{"compound": "Cd4As2Br3", "space_group": "Pa-3", "method": "PBE+D3", "theoretical least direct gap [eV]": 1.05}
{"compound": "chalcopyrite silver indium telluride", "experimental value": "smallest direct gap 1.12 eV (300 K, absorption)", "method": "r²SCAN0", "theoretical least direct gap [eV]": 1.89}
{"compound": "seligmannite CuPbAsS3", "system": "on the r2SCAN structure", "experimental value": "band gap 1.31 eV (orthorhombic)", "method": "TASK", "theoretical least direct gap [eV]": 1.59}
{"compound": "ZrCuCsS3", "space_group": "Cmcm", "system": "on the r2SCAN structure", "experimental value": "band gap 1.42 eV (diffuse reflectance)", "method": "r²SCANh", "theoretical least direct gap [eV]": 1.46}
{"compound": "LaCuOS (lanthanum copper oxysulfide)", "space_group": "P4/nmm", "experimental value": "band gap 3.1 eV (ZrCuSiAs type)", "method": "vdW-DF2", "theoretical least direct gap [eV]": 1.51}
{"compound": "hexagonal terbium indate", "space_group": "P6_3cm", "system": "on the r2SCAN structure", "method": "B3LYP", "remark": "4f levels left out", "theoretical least direct gap [eV]": 4.11}
{"compound": "Sn2ZnK2Se6", "space_group": "P4/ncc", "system": "on the r2SCAN+rVV10 structure", "method": "PBEsol-1/2", "theoretical least direct gap [eV]": 2.12}
{"compound": "ZrGeTe4", "space_group": "Cmc2_1", "system": "on the r2SCAN+rVV10 structure", "method": "evGW0", "theoretical least direct gap [eV]": 0.96}
{"compound": "GaF3", "space_group": "R-3c", "experimental value": "band gap 9.8 eV", "method": "r²SCAN-L", "theoretical least direct gap [eV]": 5.48}
{"compound": "paramelaconite (Cu4O3)", "experimental value": "Cu4O3 (tetragonal paramelaconite, I41/amd): smallest direct gap 1.65 eV (film, UV-vis transmittance and reflectance)", "method": "HSE06+D3", "theoretical least direct gap [eV]": 2.55}
{"compound": "Bi4GeTe7", "space_group": "P-3m1", "experimental value": "band gap 0.21 eV (powder, temperature dependence of resistivity in the intrinsic region)", "method": "DFT-r2SCAN", "theoretical least direct gap [eV]": 0.99}
{"compound": "KSi2P3", "space_group": "C2/c", "method": "r²SCAN0", "theoretical least direct gap [eV]": 2.58}
{"compound": "Tl3AsSe3", "space_group": "R3m", "system": "on the r2SCAN+rVV10 structure", "experimental value": "band gap 1.3 eV", "method": "evGW0", "theoretical least direct gap [eV]": 1.41}
{"compound": "In2Te3 (indium(III) telluride)", "space_group": "Imm2", "system": "on the r2SCAN+rVV10 structure", "experimental value": "In2Te3 (F-43m): smallest direct gap 1.14 eV (298 K)", "method": "G₀W₀@r²SCAN", "theoretical least direct gap [eV]": 1.25}
{"compound": "Bi2O2Se (bismuth oxyselenide)", "space_group": "I4/mmm", "system": "on the r2SCAN structure", "method": "evGW0", "theoretical least direct gap [eV]": 2.17}
{"compound": "TaCl3 (tantalum trichloride)", "space_group": "C2/m", "method": "PBE0", "theoretical least direct gap [eV]": 2.16}